{"formula": "TiTa2W3", "sg": "No. 10", "case": "(100) biaxial strain, ε = -1.2%", "xc": "PET-MAD-S 1.6 (machine-learned potential)", "average volume per atom [Å3/atom]": 16}
{"formula": "ordered Ge0.5Si0.5O2", "sg": "No. 5", "xc": "GGA-PBEsol", "average volume per atom [Å3/atom]": 16}
{"formula": "BaPdF4", "sg": "No. 140", "case": "(110) biaxial strain, ε = -0.75%", "xc": "GGA-PBE", "average volume per atom [Å3/atom]": 18}
{"formula": "ZrGe2SiO8", "sg": "Cmmm", "xc": "DFT-LDA", "average volume per atom [Å3/atom]": 10}
{"formula": "alpha-manganese monoarsenide", "sg": "No. 194", "xc": "GGA-PBEsol", "average volume per atom [Å3/atom]": 15, "observed": "MnAs (Pnma): volume 16.73 Å³/atom (diffraction)"}
{"formula": "cubic LaCoO3", "sg": "Pm-3m", "case": "at 2.5 GPa", "xc": "MACE-MPA-0 (machine-learned potential)", "average volume per atom [Å3/atom]": 12, "observed": "LaCoO3 (Pm-3m) at ambient pressure: volume 11.15 Å³/atom (diffraction)"}
{"formula": "Ni2AuAlSb2", "sg": "No. 160", "xc": "GGA-PBEsol", "average volume per atom [Å3/atom]": 18}
{"formula": "LaIrSi3", "sg": "No. 107", "case": "(110) biaxial strain, ε = -1.5%", "xc": "GGA-PBEsol", "average volume per atom [Å3/atom]": 17, "observed": "unstrained LaIrSi3 (I4mm): volume 17.99 Å³/atom (diffraction)"}
{"formula": "Bi2AlFeO6", "sg": "R3", "xc": "GGA-PBEsol", "remark": "not the ground state", "average volume per atom [Å3/atom]": 12}
{"formula": "ErNdFe17", "sg": "No. 160", "xc": "GGA-PBE", "average volume per atom [Å3/atom]": 14}
{"formula": "MgHgZnO3", "sg": "No. 156", "xc": "revPBE", "average volume per atom [Å3/atom]": 14}
{"formula": "Sn2SiGeO8", "sg": "No. 71", "xc": "GGA-PBE", "average volume per atom [Å3/atom]": 11}